Simulation summary

[r2SCAN+rVV10] Zn₂Ga₄Se₅S₃ (P2₁): bulk modulus B0 = 52 GPa
[r2SCAN meta-GGA] HfZrI₈ (P2/c): bulk modulus B0 = 6 GPa
[r2SCAN+rVV10] hexagonal TaB₂: bulk modulus B0 = 321 GPa [lab value: bulk modulus = 336.3 GPa (AlB2-type hexagonal, powder, equation of state from high-pressure X-ray diffraction)]
[r2SCAN meta-GGA] CaHf₇S₁₂ (C2/m): bulk modulus B0 = 65 GPa
[r2SCAN meta-GGA] YNb3O6 (P6322): bulk modulus B0 = 176 GPa
[r2SCAN meta-GGA] TiFeP (Pnma): bulk modulus B0 = 168 GPa
[r2SCAN meta-GGA] K₈Tl₃MgTaO₃F₁₂ (I4mm): bulk modulus B0 = 47 GPa
[r2SCAN meta-GGA] LiMgAl₃P₄ (Pmn2₁): bulk modulus B0 = 74 GPa